First-principles data

- Nb4AsP3 [Cm]: SOGGA atomic volume 15.8 Å^3/atom
- AlB [R-3m]: PET-OMat-S (machine-learned potential) atomic volume 10.8 Å^3/atom
- SrPtCu4 [P-6m2]: PET-OMAD-S (machine-learned potential) atomic volume 15.9 Å^3/atom
- CsSnS3 [P-1]: DFT-r2SCAN atomic volume 32.4 Å^3/atom
- LaNi2PC [Cmcm]: DFT-r2SCAN atomic volume 14.1 Å^3/atom
- Ca2Ag [I4/mmm]: BLYP atomic volume 30.9 Å^3/atom
- dinickel boride [I4/mcm], at 8 GPa: DFT-PBEsol atomic volume 8.3 Å^3/atom [observed: Ni2B (I4/mcm) at ambient pressure: volume = 8.82 Å³/atom (diffraction)]
- Ag2SiS3 [Cmc2_1]: PET-OMat-S (machine-learned potential) atomic volume 21.8 Å^3/atom